tetragonal MoMgSr<sub>2</sub>O<sub>6</sub>, +1.2% strain applied along the [100] axis / HSEsol / computed smallest direct gap 3.533 eV [expt.: unstrained MoMgSr2O6 (I4/m): band gap 2.7 eV (powder, diffuse reflectance)]
FeLa<sub>2</sub>NaO<sub>6</sub> in No. 148, ε<sub>biax</sub> = +2% in the (11-20) plane, all other strains zero / LAK (remark: doubtful) / mean electron effective mass 2.12 electron masses